Simulation summary

## iridium cobalt silicide IrCoSi₂ (space group P2₁), [100] axis strained uniaxially by +1%
GGA-PBEsol results
volume: 12.0 Å³/atom

## Ba2ZrSnO6 (space group P4/mmm), +3% uniaxial strain along [001]
rigid-ion Morse (force field) results
volume: 14.7 Å³/atom

## SiC₃O₈ (space group P3m1)
SevenNet-l3i5 (machine-learned potential) results
remark: doubtful: it relaxed to a cell whose proportions differ from the given one's by over 8%
volume: 17.1 Å³/atom

## rock-salt LaN (space group Fm-3m)
rev-vdW-DF2 results
volume: 18.7 Å³/atom
lab value: volume 18.62 Å³/atom (diffraction)

## mercury zinc sulfide HgZnS₂ (space group P3m1)
PET-OMat-S (machine-learned potential) results
volume: 23.4 Å³/atom

## FeInNAs (space group P3m1)
LDA results
volume: 15.2 Å³/atom

## anatase TiO₂, [001] axis strained uniaxially by -1.2%
Buckingham (force field) results
volume: 11.3 Å³/atom
lab value: unstrained TiO2 (I41/amd): volume 11.35 Å³/atom (298 K, diffraction)

## lithium gallium indium oxide Li₂GaInO₄ (space group C2/m)
PET-OMat-S (machine-learned potential) results
volume: 10.3 Å³/atom